First-principles data

Calculations on orthorhombic F₂INaO₂ in #63 (+2.4% biaxial (010) strain at constant perpendicular cell length) with PBEsol yield a theoretical direct band gap of 4.397 eV.
With HSE06@PBE, we obtain for monoclinic GeO₈Sn₃ in #3 a theoretical direct band gap of 3.044 eV.
With HSE06@PBE, we obtain for tetragonal CdF₄Pb in #123 (uniaxial [110] strain of +3%) a theoretical direct band gap of 5.016 eV.
With HSE06@PBE, we obtain for trigonal Mg₈S₇Se in #156 (uniaxial [0001] strain of -0.5%) a theoretical direct band gap of 3.759 eV.
With PBEsol, we obtain for tetragonal magnesium chromite (MgCr₂O₄) in #141 a theoretical direct band gap of 1.373 eV. When MgCr2O4 (Fd-3m) is measured, the band gap is 2.98 eV (nanostructure).
Calculations on wurtzite AlN in P63mc (+2.4% shear strain between [0001] and [1-100]) with r2SCAN+D3(BJ)-ATM yield a theoretical direct band gap of 4.909 eV. As measured, unstrained AlN (2H, P63mc) has a band gap of 6.2 eV (300 K).
Calculations on ZnSc2SiO6 in I4/m with LDA yield a theoretical direct band gap of 2.213 eV.
With PBEsol, we obtain for rhombohedral Al₂PSb in #160 a theoretical direct band gap of 0.422 eV.
With HSE06, we obtain for tetragonal AlInP₂ in #115 (uniaxial [110] strain of -1%) a theoretical direct band gap of 2.324 eV. In experiments on Al0.5In0.5P (alloy, F-43m), the smallest direct gap is 2.69 eV (film, 5 K).
Calculations on tetragonal potassium hexafluoroantimonate(V) in #132 (pressurized to 10 GPa) with WC yield a theoretical direct band gap of 4.647 eV.
Calculations on tetragonal O₄SiSn in #82 (under biaxial strain of +1% in the (110) plane) with GW (G0W0 from PBE) yield a theoretical direct band gap of 6.200 eV.
Calculations on rhombohedral Pb₅S₅Se₂Sn₂ in #160 (under biaxial strain of +1.5% in the (101̄0) plane) with PBE (remark: doubtful: the gap is so narrow that the bands may be crossed or inverted) yield a theoretical direct band gap of 0.199 eV.